crystal  space group  system  functional  remark  result  experiment
MgAl2O4  Pmn21  -  DD-r2SCANH  -  calculated band gap E_g 7.94 eV  -
HBO2 (metaboric acid)  Pca21  -  r²SCAN  -  E_form -1.96 eV/atom  HBO2 (phase not stated): formation enthalpy = -794.25 kJ/mol (298.15 K)
Be2GeON2  P21  -  r²SCAN  -  V/N 8.5 A^3/atom  -
strontium bismuth nitride Sr3BiN  Pm-3m  share: 35  HSE06 with 35% exact exchange  -  E_g (HSE06, α = 35%) 1.23 eV  band gap = 0.89 eV (powder, diffuse reflectance)
Na4Li5Cu5SiTe9  C2221  -  HSEsol  -  E_form -0.68 eV/atom  -
BaMo2O7 (barium dimolybdate)  P21/c  -  r²SCAN  -  E_form -2.46 eV/atom  -
Sr2SmMgN3  P21  -  r²SCAN  -  V/N 17.8 A^3/atom  -
calcium hafnium germanide Ca3Hf2Ge  Fd-3m  -  r²SCAN  -  E_form 0.02 eV/atom  -
MgB4O7 (magnesium tetraborate)  P6122  -  r²SCAN  -  bulk elastic modulus 209 GPa  -
ordered Cs2ErIn0.5Ga0.5Br6  P-1  -  r2SCAN+rVV10  -  E_form -1.84 eV/atom  -
NaTlRhMo2O3(PO4)3  P1  -  r2SCAN+U  -  magnetic moment per atom 0.00 μ_B/atom  -
potassium silver iron fluoride KAg4Fe3F14  R-3m  -  r²SCAN  -  ρ 4.74 g/cc; crystal binding energy relative to isolated atoms 3.90 eV/atom  -
magnesium manganese cobalt germanide MgMnCo3Ge  P63mc  (10-10) slab  r2SCAN+rVV10  -  γ_surf 2.04 J m⁻²  -
potassium cobalt oxide KCoO2  I-42d  (101) slab  r²SCAN  -  γ_surf 0.56 J m⁻²  -
magnesium iron oxide Mg8Fe2O11  P-3m1  -  r²SCAN  -  V/N 10.0 A^3/atom  -
SrBiMnFeO6  R3  -  r2SCAN+U  -  bulk elastic modulus 155 GPa  -
rhodium vanadium oxide Rh3V2O10  P21/c  -  r2SCAN+rVV10  -  E_form -1.71 eV/atom  -
intermetallic ZrIn2  I41/amd  -  r²SCAN  -  shear elastic modulus 51 GPa; E-modulus 128 GPa  -
Mn2NiSi3  P212121  -  r²SCAN  -  magnetic moment per atom 0.00 μ_B/atom  -
BiInO3 (bismuth indate)  Pnma  -  r²SCAN  -  ρ 8.99 g/cc; energy above the convex hull of competing phases 36 meV atom⁻¹; crystal binding energy relative to isolated atoms 4.17 eV/atom  -
GeNb2O5  P-1  -  r²SCAN  the magnetic order is undecided  maximum local magnetic moment 0.10 Bohr magnetons; magnetic polarization J 0.01 T; unsigned degree of spin polarisation at E_F 15 %  -
potassium niobium oxide K2Nb4O11  P-1  -  r²SCAN  -  shear elastic modulus 91 GPa; E-modulus 231 GPa  -
Li3GeS2(01-12) surface  R-3m  -  r²SCAN  -  γ_surf 0.52 J m⁻²  -
Cu2Ge2O5  Cc  -  r²SCAN  -  ρ 4.13 g/cc; energy above the convex hull of competing phases 130 meV atom⁻¹; crystal binding energy relative to isolated atoms 4.56 eV/atom  -